[SevenNet-l3i5 (machine-learned potential)] Ir6Zn3AlGa2 (Immm): volume = 14.0 Å³ per atom
[PBEsol on HSE06 bands + spin-orbit coupling] Zn2GeSiN4 (I-4): electron mobility at 300 K (mean over directions) = 637.8 cm²/(V s), electron mobility at 300 K (in the basal plane) = 641.2 cm²/(V s), electron mobility at 300 K (along c) = 631.1 cm²/(V s), electron mobility at 300 K (in the strained plane, on average) = 641.2 cm²/(V s), electron mobility at 300 K (normal to the strained plane) = 631.1 cm²/(V s), hole mobility at 300 K (mean over directions) = 20.29 cm²/(V s)
[HSE] 10H-silicon carbide (P3m1), -0.5% biaxial strain in the (10-10) plane: computed band gap = 2.87 eV [measured: unstrained SiC (4H, P63mc): band gap 3.2 eV (298 K)]
[PET-OMat-S+D3(BJ) (machine-learned potential)] Sb2Se2Te (R3m) (remark: without LO-TO splitting): highest zone-center phonon frequency = 191 cm⁻¹
[PET-OMAD-S (machine-learned potential)] Ga5Al3Sb4As4 (Amm2): longitudinal speed of sound in a polycrystal = 4.478 km/s, transverse speed of sound in a polycrystal = 2.567 km/s, elastic Debye temperature = 287.8 K
[r2SCAN+rVV10] Ta4CuAg2 (Cmmm): density of states within about 0.2 eV of the Fermi level = 0.731 states/eV per atom
[GGA-PBEsol] In3AlSe6 (R3) (remark: without LO-TO splitting): highest zone-center phonon frequency = 264 cm⁻¹
[r²SCAN] Co2AlSi2 (P-3m1), +3% biaxial strain in the (0001) plane, other dimensions held: mean distance to the nearest neighbour = 2.294 Å, shortest distance from Al to its first shell of neighbours = 2.428 Å, longest distance from Al to its first shell of neighbours = 2.428 Å
[r²SCAN] Na2Hf2O5 (C2/m), +1.5% uniaxial strain along [100] (remark: without LO-TO splitting): highest zone-center phonon frequency = 810 cm⁻¹
[DFT-LDA] hafnium(IV) nitride (C2/m), -2.25% biaxial strain in the (001) plane: volume = 12.2 Å³ per atom [measured: unstrained Hf3N4 (I-43d): volume 10.75 Å³/atom (diffraction)]
[r²SCAN] HfTi3N2 (Imma): lattice constant a = 6.168 Å, lattice constant b = 6.996 Å, lattice constant c = 7.271 Å, density = 7.412 g/cm³, mean distance to the nearest neighbour = 2.097 Å
[HISS] Ta2MoN3 (R32), +2% uniaxial strain along [0001], other dimensions held: density of states within about 0.2 eV of the Fermi level = 0.318 states/eV per atom, energy relative to the unstrained cell = 11.21 meV/atom, uniaxial stress, positive in tension = 16.89 GPa